Calculated properties

When FeSi-type ruthenium monosilicide is calculated with r²SCAN, the theoretical E<sub>g</sub> is 0.29 eV. When it is measured, the band gap is 0.31 eV (activated resistivity). We ran HSEsol on ScBiAl<sub>2</sub>O<sub>6</sub> (P-3m1) and found that its theoretical E<sub>g</sub> is 2.95 eV. We ran HSE06 on HfSnO<sub>4</sub> (P-4m2) (at 20 GPa) and found that its theoretical E<sub>g</sub> is 3.75 eV. We ran GW (G0W0@PBE) on InAlO<sub>3</sub> (R3m) (-3% isotropic strain within the (11-20) plane) and found that its theoretical E<sub>g</sub> is 4.05 eV. When ZrGeO4 (Pmn21) (+3% biaxial strain in the (100) plane, other dimensions held) is calculated with r²SCAN, the theoretical E<sub>g</sub> is 2.12 eV. We ran HSE06@PBE on Cd<sub>3</sub>F<sub>2</sub>Br<sub>2</sub>Cl<sub>2</sub> (Fmmm) (ε_[010] = +2%, uniaxial) and found that its theoretical E<sub>g</sub> is 3.47 eV. We ran mBJ on ordered PbTe<sub>0.75</sub>Se<sub>0.25</sub> (Pm-3m) (constrained to the Ba<sub>4</sub>Te<sub>3</sub>Se lattice) and found that its theoretical E<sub>g</sub> is 1.09 eV. When HfSSe (R3m) (ε_[1-100] = +1%, uniaxial) is calculated with PBE, the theoretical E<sub>g</sub> is 0.33 eV. We ran HSE06@PBE on scheelite-type hafnium germanate and found that its theoretical E<sub>g</sub> is 6.21 eV. We ran HSE06@PBE on Rb<sub>2</sub>S<sub>3</sub> (rubidium trisulfide) (Cmc2<sub>1</sub>) (-0.5% isotropic strain within the (100) plane) and found that its theoretical E<sub>g</sub> is 2.31 eV. When ScTaIn2 (Cmmm) is calculated with PBEsol, the theoretical E<sub>g</sub> is 0.00 eV. We ran B3LYP on Sc3InN4 (Pm-3m) and found that its theoretical E<sub>g</sub> is 1.96 eV. When GeIn<sub>3</sub>SbSe<sub>7</sub> (P3m1) (-1.5% isotropic strain within the (0001) plane) is calculated with rVV10 (remark: doubtful: the gap is so narrow that the bands may be crossed or inverted), the theoretical E<sub>g</sub> is 0.06 eV. We ran optB88-vdW on W<sub>2</sub>MoReS<sub>8</sub> (Imm2) (ε_[100] = -2.4%, uniaxial) and found that its theoretical E<sub>g</sub> is 0.00 eV. When ordered Fe<sub>3</sub>AlSn<sub>0.5</sub>Si<sub>1.5</sub> (P3m1) is calculated with PBE, the theoretical E<sub>g</sub> is 0.00 eV. When Li2ZnTiH8 (P-1) (+3% uniaxial strain along [001], other dimensions held) is calculated with PBEsol, the theoretical E<sub>g</sub> is 1.18 eV. We ran LDA (VWN) on MnTe (manganese telluride) (P6<sub>3</sub>/mmc) ([0001], [1-100] shear strain component = +1.5%) and found that its theoretical E<sub>g</sub> is 0.00 eV. Experimentally, unstrained MnTe (NiAs type, P63/mmc) has an optical gap of 1.3 eV (bulk, p-d transition). When YLuAl2O6 (I-42m) (on the lattice of LaLuAl2O6) is calculated with PBE, the theoretical E<sub>g</sub> is 3.77 eV. When layered hexagonal scandium nitride is calculated with LDA, the theoretical E<sub>g</sub> is 0.25 eV. In experiments on ScN (Fm-3m), the band gap is 0.9 eV. When A-type Y2O3 (P-3m1) is calculated with PBE, the theoretical E<sub>g</sub> is 4.23 eV. In the lab, Y2O3 (Ia-3) shows a band gap of 5.6 eV (approximate value). We ran GLLB-SC on ordered In<sub>0.5</sub>Ga<sub>0.5</sub>ClBr (C2/m) (-1% isotropic strain within the (100) plane) and found that its theoretical E<sub>g</sub> is 2.86 eV. When Al6P5As (Cm) is calculated with HSEsol, the theoretical E<sub>g</sub> is 2.09 eV. When GeO<sub>2</sub> (germanium dioxide) (Pccn) (+4.5% isotropic strain within the (001) plane) is calculated with HSE06@PBE, the theoretical E<sub>g</sub> is 4.63 eV. As measured, unstrained GeO2 (rutile, P42/mnm) has a band gap of 4.68 eV (10 K, optical absorption). We ran HSE06@PBE on Cd<sub>2</sub>HgZn<sub>3</sub>S<sub>6</sub> (P3m1) (constrained to the Mg<sub>2</sub>HgZn<sub>3</sub>S<sub>6</sub> lattice) and found that its theoretical E<sub>g</sub> is 1.93 eV.